Simulation summary

## (110) Al11O15N surface in P1, #1
r²SCAN+rVV10 results
remark: may be polar
surface energy γ: 1.97 J/m^2

## Ba3CrO5 in I4/mcm
the RPA on the spins' coupling (on r²SCAN+U's orbitals) results
remark: too small to rank the orders
RPA energy difference ΔE = E(AFM) − E(FM): -1 meV per magnetic atom

## (111) KZrS2F surface in Pnma, #62
r²SCAN+rVV10 results
remark: perhaps lowered by a distortion
surface energy γ: 0.34 J/m^2

## LiTa3O8 in C2/c, #15
r2SCAN results
total magnetic moment per atom: 0.00 μB per atom

## Heusler Co2TiSn in Fm-3m
r2SCAN results
total magnetic moment per atom: 0.50 μB per atom
experimental value: saturation moment per atom = 0.49 μB

## Li4Sr3P4 in Immm, #71
r²SCAN+rVV10 results
elastic shear modulus: 41 GPa
E: 97 GPa

## La3BiO7 in Cmcm, #63
r2SCAN results
average potential for lithium uptake down to 1.5 V: 2.05 V
lithium storage capacity with a lower cutoff voltage of 1.5 V: 182 mAh/g
relative volume change upon reaction with lithium down to 1.5 V: 25 %
proportion of total capacity available from complete Bi reduction: 100 %

## (001) BaLaAgS3 surface in Pnma, #62
r²SCAN+rVV10 results
remark: perhaps lowered by a distortion
surface energy γ: 0.73 J/m^2

## Fe6Ti4O15 in P-1, #2
r²SCAN+U results
calculated band-gap energy: 0.82 eV

## ScTi2N3 in P-3m1, #164
r2SCAN results
calculated band-gap energy: 0.00 eV

## (111) Ca2PbO4 surface in Pbam, #55
r²SCAN+rVV10 results
surface energy γ: 1.18 J/m^2

## (21-34) InSbSe2 surface in R-3m, #166
r²SCAN+rVV10 results
remark: perhaps lowered by a distortion
surface energy γ: 0.34 J/m^2

## (112) Mn3CuAl4 surface in Pmmm, #47
r2SCAN results
electron work function: 4.60 eV

## monoclinic GaAlO3 in C2/m, #12
G0W0 with spin-orbit coupling results
calculated band-gap energy: 6.20 eV
experimental value: GaAlO3 (alloy, R-3c): band gap = 6.45 eV (film, XPS energy-loss onset)

## (111) V5B6 surface in Cmmm, #65
r2SCAN results
electron work function: 4.66 eV

## TiCu4Al in Cmmm, #65
the RPA on formation and cohesion (on r²SCAN's orbitals) results
RPA atomization energy per atom: 3.67 eV per atom